DFT results

crystal & symmetry & functional & result & expt. \\
\hline
monoclinic Na$_{2}$ThGeS$_{4}$ & No. 10 & r²SCAN & 6d-projected electron count per Th site in the occupied bands 2.3; 5f-projected electron count per Th site in the occupied bands 0.6; centre of gravity of the occupied Th 5f states with respect to the top of the valence band -1.86 eV; 4s-projected electron count per Ge site in the occupied bands 1.9; centre of gravity of the occupied Ge 4s states with respect to the top of the valence band -5.99 eV; 4p-projected electron count per Ge site in the occupied bands 1.7 & - \\
orthorhombic SrAg$_{5}$Sn$_{7}$ & No. 44 & r²SCAN & mean atoms-in-molecules (AIM) basin volume for Sr 20.6 Å3; mean atoms-in-molecules (AIM) basin volume for Ag 20.7 Å3; mean atoms-in-molecules (AIM) basin volume for Sn 26.8 Å3 & - \\
rhombohedral RhPd$_{2}$Pt$_{2}$ & No. 166 & r²SCAN & m(Rh) 1.18 μ_B; m(Pd) 0.34 μ_B; m(Pt) 0.43 μ_B & - \\
rhombohedral Bi$_{3}$Zn$_{2}$Ta$_{3}$O$_{14}$ & No. 166 & r²SCAN & G-modulus 80.1 GPa; modulus of elasticity 208 GPa; Poisson ratio 0.30; volumetric mass density 8.96 g/cm3; bulk modulus B 170 GPa; universal elastic anisotropy index 0.10 & - \\
Cl10 Gd6 Ru1 & P$\bar{1}$, No. 2 & r2SCAN+rVV10 shifted to the HSE06 gap & static index of refraction (electronic only) 2.55; ε$_{∞}$ 6.52; refractive index at a wavelength of 589 nm 2.14; birefringence in the long-wavelength limit 0.353; birefringence at 589 nm 1.042; photon energy hν at the 1 per micron onset of direct absorption 0.75 eV & - \\
BaAgMnCl6 & P-31c & r2SCAN+U+rVV10 & principal EFG component V$_{zz}$ at the Ag site 0.12 ×10²¹ V/m²; Ag-site field-gradient asymmetry parameter 0.00; principal EFG component V$_{zz}$ at the Ba site 7.36 ×10²¹ V/m²; Ba-site field-gradient asymmetry parameter 0.00; Ba quadrupolar coupling magnitude 42.0 MHz; maximum barium nuclear quadrupole resonance (NQR) frequency 21.0 MHz & - \\
cubic YRuGa$_{3}$ & No. 221 & r²SCAN & 4p-projected electron count per Ga site in the occupied bands 2.0; normalized first moment of the occupied Ga 4p projected density of states about E$_{F}$ -3.22 eV & - \\
RbK(BH4)2 & R-3m & r²SCAN & energy separation between the two highest valence bands 0.00 eV & - \\
orthorhombic LaFeO$_{3}$ & No. 62 & r2SCAN+U & bulk modulus K 176 GPa & bulk modulus = 172 GPa (high-pressure diffraction) \\
Rb5BiO4F2 & Amm2 & r2SCAN+rVV10 & effective mass of electrons 0.92 m0 & - \\
tetragonal Ba$_{2}$SrCu$_{2}$HgO$_{6}$ & No. 123 & r2SCAN+U & net spin moment 0.0 Bohr magnetons per atom & - \\
monoclinic SrAl$_{2}$SnS$_{6}$ & No. 15 & r2SCAN+rVV10 & 3p-projected electron count per Al site in the occupied bands 1.6; 5s-projected electron count per Sn site in the occupied bands 1.2; centre of gravity of the occupied Sn 5s states with respect to the top of the valence band -7.72 eV; 5p-projected electron count per Sn site in the occupied bands 1.9; 3p-projected electron count per S site in the occupied bands 4.8; centre of gravity of the occupied S 3p states with respect to the top of the valence band -2.01 eV & - \\
SrCa2SnTe4 & P2/m & r2SCAN+rVV10 shifted to the HSE06 gap & index of refraction at 589 nm along a principal axis tilted 10° from a 3.20; refractive index at 29° from [001] at a wavelength of 589 nm 3.30; n$_{b}$(589 nm) 3.34 & - \\
Rb2NpI5Cl & I4mm & r2SCAN+U & net spin moment 0.0 Bohr magnetons per atom & - \\
monoclinic LiInPu$_{2}$Cl$_{8}$ & No. 10 & r2SCAN+rVV10 & hole effective mass along b 6.9 m0; hole effective mass at 9° from [101] 10 m0; hole effective mass at 10° from [10$\bar{1}$] 14 m0 & - \\
orthorhombic Rb$_{4}$OF$_{2}$ & No. 55 & r2SCAN+rVV10 shifted to the HSE06 gap & photon energy hν at the 1 per micron onset of direct absorption 3.17 eV; theoretical absorption onset relative to the band gap 0.21 eV; photon energy hν at the 10 per micron onset of direct absorption 4.18 eV; direct optical absorption coefficient α at λ = 589 nm 0.00 per μm; η$_{max}$ of an ideal 0.5 μm thick solar cell (direct transitions only) 2.8 % & - \\
trigonal TaVGaC & No. 164 & r²SCAN & ρλ figure of merit along the worst transport axis 32.3 ×10⁻¹⁶ Ω m² & - \\
tetragonal Ca$_{2}$AgAu$_{7}$ & No. 115 & r²SCAN & Ca 3d partial density of states at the Fermi level per eV per Ca atom 0.36; Ag 4d partial density of states at the Fermi level per eV per Ag atom 0.068; Au 5d partial density of states at the Fermi level per eV per Au atom 0.088 & - \\
rhombohedral AuIn$_{2}$Ga & No. 160 & r²SCAN & optical dielectric constant (real part, 633 nm) -25; ε$_{2}$ at 633 nm 19 & - \\
monoclinic Hf$_{8}$Rh$_{2}$O & No. 12 & r²SCAN & optical dielectric constant (real part, 633 nm) 0.34; ε$_{2}$ at 633 nm 22 & - \\
orthorhombic Ca$_{3}$Zn$_{2}$In & No. 65 & r²SCAN & L* (CIELAB colour) 79; colour parameter a* 0.00; CIELAB yellow-blue coordinate b* -3; CIE 1976 a,b chroma 3 & - \\
orthorhombic CaMg$_{5}$Rh$_{6}$ & No. 71 & r²SCAN & Ca 3d partial density of states at the Fermi level per eV per Ca atom 0.19; Rh 4d partial density of states at the Fermi level per eV per Rh atom 0.62 & - \\
tetragonal ScNi$_{15}$Ge$_{4}$ & No. 123 & r²SCAN & ρλ figure of merit along the worst transport axis 39.4 ×10⁻¹⁶ Ω m²; charge-current spin polarization P$_{j}$ 6 % & - \\
monoclinic Ba$_{4}$Cu$_{2}$O$_{7}$ & No. 14 & r²SCAN & hole effective mass along b 3.4 m0; hole effective mass at 8° from the a axis 4.8 m0; effective mass of holes at 8° to the ab-plane normal 8.2 m0 & - \\
monoclinic BaSiAs$_{2}$ & No. 15 & r2SCAN+rVV10 & mean atoms-in-molecules (AIM) basin volume for Ba 27.9 Å3; mean atoms-in-molecules (AIM) basin volume for Si 13.1 Å3; mean atoms-in-molecules (AIM) basin volume for As 33.4 Å3 & - \\
trigonal Rb$_{3}$Cd$_{2}$SnF$_{9}$ & No. 164 & r²SCAN & formation energy relative to the convex hull 55 meV/atom; E$_{coh}$ per atom 3.69 eV/atom; volumetric mass density 4.67 g/cm3; formation energy with SOC -2.649 eV/atom & - \\
orthorhombic BaY$_{2}$MgO$_{5}$ & No. 71 & r²SCAN & band-gap shift per unit pressure -3.5 meV/GPa; theoretical slope of E$_{g}$ versus the natural logarithm of volume 0.48 eV; theoretical change in the smallest direct energy gap per unit volumetric strain 0.55 eV; bulk modulus B 137 GPa & - \\
orthorhombic Zr$_{4}$PtGa$_{3}$ & No. 25 & r²SCAN & Drude plasma energy ħΩ_p 3.03 eV; root mean square (RMS) electron velocity on the Fermi surface 3.36 ×10⁵ m/s; ρλ 19.6 ×10⁻¹⁶ Ω m²; ħω_p,min 1.82 eV; maximum plasma frequency 3.85 eV; product of resistivity and electron mean free path along the most favourable axis 12.2 ×10⁻¹⁶ Ω m² & - \\
Ca3PtIn5 & P-62m & r²SCAN & Drude plasma energy ħΩ_p 3.90 eV; root mean square (RMS) electron velocity on the Fermi surface 6.35 ×10⁵ m/s; ρλ 21.6 ×10⁻¹⁶ Ω m²; ħω_p,min 2.86 eV; maximum plasma frequency 5.42 eV; product of resistivity and electron mean free path along the most favourable axis 11.6 ×10⁻¹⁶ Ω m² & - \\
triclinic C$_{13}$H$_{13}$ClN$_{4}$O & No. 2 & r2SCAN+rVV10 shifted to the HSE06 gap & photon energy hν at the 1 per micron onset of direct absorption 3.59 eV; theoretical absorption onset relative to the band gap 0.01 eV; photon energy hν at the 10 per micron onset of direct absorption 3.80 eV; direct optical absorption coefficient α at λ = 589 nm 0.00 per μm; η$_{max}$ of an ideal 0.5 μm thick solar cell (direct transitions only) 0.9 % & - \\
monoclinic Rb$_{2}$Li$_{2}$CaBr$_{6}$ & No. 12 & r2SCAN+rVV10 & formation energy -1.9 eV/atom & - \\
AuGeSe & Pca21 & r²SCAN & spectral position of the reflectivity minimum 470 nm; reflectivity at the dip wavelength 47 % & - \\